{"compound": "CaZnGeSe4", "space_group": "I-4", "method": "WC", "remark": "doubtful", "electron band mass [m₀]": 0.31}
{"compound": "Na4H4TeS3", "space_group": "P1", "method": "DFT-PBEsol", "hole effective mass (harmonic mean over directions) [m₀]": 1.021, "Hill shear modulus [GPa]": 10.80, "polycrystalline Young's modulus (Hill) [GPa]": 27.96, "Poisson's ratio νH in the Hill approximation": 0.295, "vL (polycrystal) [km/s]": 3.847}
{"compound": "Hf4O", "space_group": "Pm-3m", "method": "MACE-MPA-0 (machine-learned potential)", "heat of formation [eV atom⁻¹]": -1.11}
{"compound": "CdGaSbS", "space_group": "R3m", "method": "mBJ", "electron band mass [m₀]": 0.16}
{"compound": "wurtzite BeTe", "system": "+0.75% biaxial strain parallel to (11-20)", "method": "DFT (r2SCAN)", "energy relative to the unstrained structure [meV atom⁻¹]": 1.076, "half-trace of the in-plane stress tensor (compression negative) [GPa]": 1.025}
{"compound": "Ag2ZnGeTe4", "space_group": "I-4", "system": "[100], [001] shear strain component = +1.2%", "method": "DFT (r2SCAN)", "energy relative to the unstrained structure [meV atom⁻¹]": 0.320, "shearing stress (τ) [GPa]": 0.282}
{"compound": "BaYSe2F", "space_group": "P4/mmm", "method": "DFT-PBEsol", "lowest optical phonon frequency at Γ (imaginary shown as negative) [cm-1]": 40.92, "average high-frequency dielectric constant": 5.818, "directionally averaged long-wavelength refractive index": 2.412, "birefringence n∥ − n⊥ relative to the optic axis": -0.390}
{"compound": "Hf4RhZn", "space_group": "P4/mmm", "system": "+1% biaxial strain parallel to (001)", "method": "optB86b-vdW", "D(E) averaged from about 0.2 eV below to about 0.2 eV above EF [states/eV per atom]": 0.612, "energy relative to the unstrained structure [meV atom⁻¹]": 1.829, "half-trace of the in-plane stress tensor (compression negative) [GPa]": 1.747}
{"compound": "YAlF6", "space_group": "Fm-3m", "system": "on the lattice of YGaF6", "method": "hybrid DFT (HSE06)", "calculated band gap [eV]": 9.30}
{"compound": "Sc4FeRu3", "space_group": "Im-3m", "method": "DFT-PBEsol", "total magnetic moment per atom [μB/atom]": 0.22}
{"compound": "Hf2ZrTaSe2Te6", "space_group": "P1", "method": "DFT (LDA)", "remark": "doubtful: it includes the strain energy of another functional's geometry", "heat of formation [eV atom⁻¹]": -0.80}
{"compound": "LaHfNbO6", "space_group": "P-31c", "system": "-0.5% biaxial strain in the (0001) plane", "method": "HSE12+SOC", "calculated band gap [eV]": 5.89}
{"compound": "W6AlGe", "space_group": "Pm-3", "method": "hybrid DFT (HSE06)", "D(E) averaged from about 0.2 eV below to about 0.2 eV above EF [states/eV per atom]": 0.393, "Hill shear modulus [GPa]": 156.3, "polycrystalline Young's modulus (Hill) [GPa]": 396.3, "C11 [GPa]": 567.3, "C12 [GPa]": 143.3, "C44 [GPa]": 127.2}
{"compound": "fcc Ir", "space_group": "Fm-3m", "system": "+1.6% uniaxial strain along [110], other dimensions held", "method": "MEAM (force field)", "energy relative to the unstrained structure [meV atom⁻¹]": 7.460, "uniaxial stress (+ tensile, − compressive) [GPa]": 10.26}
{"compound": "C38-type MnAlGe", "system": "-1% biaxial strain parallel to (110)", "method": "hybrid DFT (HSE06)", "remark": "doubtful", "energy relative to the unstrained structure [meV atom⁻¹]": 1.678, "half-trace of the in-plane stress tensor (compression negative) [GPa]": -1.654}
{"compound": "LaYO4", "space_group": "Cm", "method": "DFT-PBEsol", "incompressibility [GPa]": 142}
{"compound": "Y3PdZn2", "space_group": "P4/mmm", "method": "PBEsol+DMFT", "largest screened d-shell local moment in the paramagnetic phase [μB]": 0.021, "highest instantaneous on-site magnetic moment of the d electrons [μB]": 0.742, "mass enhancement m*/m": 1.001}
{"compound": "Li3H3I2ClBr3", "space_group": "Cm", "method": "DFT (LDA)", "heat of formation [eV atom⁻¹]": -1.28}
{"compound": "stibnite Sb2S3", "experiment": "volume 24.37 Å³/atom (diffraction)", "method": "r2SCAN+D3(BJ)", "mean atomic volume [A^3/atom]": 24.6}
{"compound": "YAuIn", "space_group": "P-62m", "experiment": "volume 22.24 Å³/atom (diffraction)", "method": "DFT-PBEsol", "mean atomic volume [A^3/atom]": 22.2}
{"compound": "LiMgAuSe2", "space_group": "Pccm", "method": "DFT-PBEsol", "electron band mass [m₀]": 0.68}
{"compound": "TiMo3Se2Te6", "space_group": "P3m1", "method": "DFT (LDA)", "remark": "doubtful: it includes the strain energy of another functional's geometry", "heat of formation [eV atom⁻¹]": -0.41}
{"compound": "Cs6OTe2", "space_group": "P-3m1", "method": "DFT (r2SCAN)", "lowest optical phonon frequency at Γ (imaginary shown as negative) [cm-1]": 20.30, "average high-frequency dielectric constant": 4.033, "directionally averaged long-wavelength refractive index": 2.008, "birefringence n∥ − n⊥ relative to the optic axis": 0.005}
{"compound": "CaAuInGa", "space_group": "C2/m", "system": "at 3 GPa", "method": "WC", "D(E) averaged from about 0.2 eV below to about 0.2 eV above EF [states/eV per atom]": 0.306}
{"compound": "ZrV2CuN", "space_group": "P4/mmm", "system": "in the unit cell of ZrTi2CuN", "method": "DFT (r2SCAN)", "calculated band gap [eV]": 0.00}
{"compound": "Y2BiO2", "space_group": "I4/mmm", "system": "uniaxial [100] strain of +3%", "experiment": "unstrained Y2BiO2 (I4/mmm): a = 3.873, c = 13.247 Å (powder)", "method": "DFT (r2SCAN)", "c [Å]": 13.44, "mean nearest-neighbor separation [Å]": 2.481, "distance from Y to its farthest first-shell neighbor [Å]": 2.254}
{"compound": "Zn3SnTe4", "space_group": "I-42m", "method": "hybrid DFT (HSE06)", "lowest optical phonon frequency at Γ (imaginary shown as negative) [cm-1]": 32.07}
{"compound": "ScAsS3Se", "space_group": "P1", "method": "DFT-PBEsol", "remark": "without LO-TO splitting", "highest phonon wavenumber at q = 0 (without LO–TO splitting) [cm-1]": 429}
{"compound": "RbBaP", "space_group": "P6_3/mmc", "method": "DFT (r2SCAN)", "heat of formation [eV atom⁻¹]": -0.85}
{"compound": "scheelite SrWO4", "experiment": "refractive index 1.8618 (at 589 nm, in the basal plane)", "method": "HSE06+BSE", "binding energy of the lowest Q = 0 exciton [eV]": 1.808, "photon energy of the first optically allowed exciton resonance [eV]": 4.486, "index of refraction at 589 nm (excitons included)": 1.954}
{"compound": "BaAu", "space_group": "P6_3/mmc", "method": "DFT (r2SCAN)", "lowest optical phonon frequency at Γ (imaginary shown as negative) [cm-1]": 48.40}
{"compound": "SrZrAu2", "space_group": "P4/mmm", "system": "in the unit cell of SrZrPd2", "method": "hybrid DFT (HSE06)", "calculated band gap [eV]": 0.00}